According to DFT-HSE06, double perovskite Sr2NdBiO6 (remark: 4f levels left out) has a computed band-gap energy of 3.76 eV. At the strained cells' stresses (r2SCAN+rVV10) level, Cd3Te2S (P3m1) shows a longitudinal modulus used as AMSET input of 66 GPa. According to DFT-r2SCAN, Cu3Ta2O8 (P-1) has a computed smallest direct gap of 1.18 eV. According to DFT-r2SCAN, the (110) surface of Co2MnGe (Fm-3m) has an E_vac − E_F of 4.63 eV. At the DFT-HSE06 level, Zn4Se3S (R3m) shows a formation energy from the elements of -0.89 eV/atom. According to DFT-HSE06, Ag2BiO3 (Pnn2) has a formation energy from the elements of -0.48 eV/atom. According to Boltzmann equation in r2SCAN, Ba3CoO5 (P4/ncc) (temperature: 300, grain: 50) has an average phonon linewidth-to-frequency ratio at 300 K from the Boltzmann transport equation with r2SCAN of 5.59 % and a relative coherence contribution to the lattice thermal conductivity at 300 K (BTE, r2SCAN) of 37.55 %. At the DFT-HSE06 level, ZrSnSe4 (Imm2) shows a computed smallest direct gap of 1.49 eV. In experiments on ZnTe (F-43m), the thermal conductivity is 18 W/(m K) (300 K). According to Boltzmann equation in r2SCAN, hexagonal zinc telluride (P6_3mc) has a relative coherence contribution to the lattice thermal conductivity at 300 K (r2SCAN) of 0.27 %, a highest-to-lowest directional ratio of lattice thermal conductivity κ_l at 300 K obtained by solving the BTE with r2SCAN force constants of 1.03, a smallest principal value of the lattice thermal conductivity tensor at 300 K from the Boltzmann transport equation with r²SCAN of 15.67 W/(m K), a mean fractional phonon linewidth ⟨Γ/ω⟩ at T = 300 K from r²SCAN of 1.0 % and a directionally averaged lattice thermal conductivity κ_L at 300 K from the r2SCAN phonon BTE of 15.85 W/(m K). According to r2SCAN+rVV10, Y6PoO12 (R-3) has a theoretical density of 5.90 g/cm^3, an energy above the convex hull of competing phases of -51 meV atom⁻¹ and a cohesive energy per atom of 6.63 eV/atom. At the DFT-r2SCAN level, scandium tellurate (Sc2TeO6) (P2_12_12_1) shows a high-frequency dielectric constant ε_∞ (r2SCAN) of 4.06. At the r2SCAN+U level, Cu2Zn3Sb4O16 (P1) shows a computed smallest direct gap of 0.95 eV. According to r2SCAN, from the optical spectrum, ThAl (Cmcm) has a conduction-electron plasma energy of 3.08 eV. According to DFT-r2SCAN, Y2BiO2 (I4/mmm) has a formation energy from the elements of -2.95 eV/atom. At the r2SCAN+DMFT at 600 K with no U on the anions, paramagnetic, from the conductivity under 0.5 eV level, IrVO5 (C2/c) shows a DMFT plasma frequency from the optical conductivity below 0.5 eV of 3.04 eV. At the DFT-r2SCAN level, HfRuGe (P-62m) shows a theoretical density of 12.04 g/cm^3, an energy above the convex hull of competing phases of 20 meV atom⁻¹, a cohesive energy per atom of 6.31 eV/atom and a DOS at E_F of 0.36 per eV per atom.